First-principles data

LiTa2C3 (space group C2/m) by DFT-r2SCAN -> atomic volume 11.1 Å³/atom
NaLiGeO3 (space group No. 9) by DFT-PBE -> atomic volume 12.7 Å³/atom
GeVO4 (space group Cc) by r2SCAN+U -> atomic volume 9.5 Å³/atom
TiCuAs2 (space group No. 129) by DFT-PBE -> atomic volume 15.8 Å³/atom
ZnCN2 (space group I-4m2) by r2SCAN+D4 -> atomic volume 12.8 Å³/atom; vs experimental value: ZnCN2 (I-42d): volume = 13.16 Å³/atom (293 K, diffraction)
Co4Mn5S8Cl2 (space group No. 115) by r2SCAN+rVV10 -> atomic volume 20.3 Å³/atom
Mg2AlSi2N5 (space group Cmc21), no spin by DFT-r2SCAN -> atomic volume 10.6 Å³/atom
LiCuS (space group No. 15) by DFT-HSE06 -> atomic volume 15.7 Å³/atom
CaIrF7 (space group No. 12) by DFT-PBE -> atomic volume 15.6 Å³/atom
CaBe2Ge2-type SrPd2Sb2 by DFT-r2SCAN -> atomic volume 23.5 Å³/atom
LiHg2O2 (space group No. 12) by DFT-r2SCAN -> atomic volume 17.2 Å³/atom
C3H2N2Cl4 (space group No. 8) by r2SCAN+D4 -> atomic volume 17.7 Å³/atom